{"compound": "BaMg2Sb2", "space_group": "P-3m1", "method": "MACE-MPA-0 (machine-learned potential)", "volume [Å³ per atom]": 32.7, "measured": "volume 31.92 Å³/atom (diffraction)"}
{"compound": "Nb3MoO8", "space_group": "No. 65", "system": "(100) in-plane biaxial strain of -2%", "method": "r2SCAN", "DOS near EF (about ±0.4 eV) [states/eV per atom]": 0.256, "spin polarisation of the electronic states near the Fermi level [%]": -23.42, "largest on-site spin moment [Bohr magnetons]": 1.930, "strain energy [meV/atom]": 19.35, "mean in-plane stress (negative in compression) [GPa]": -13.23}
{"compound": "TiPtAl2", "space_group": "No. 225", "system": "pressure: 4.5 GPa", "method": "PBEsol", "magnetic moment [μB/atom]": 0.53}
{"compound": "SrAl2Se4", "space_group": "No. 66", "system": "using the SrGa2Se4 cell parameters", "method": "vdW-DF-cx", "remark": "doubtful", "hole effective mass mh* harmonically averaged over directions [m0]": 0.688}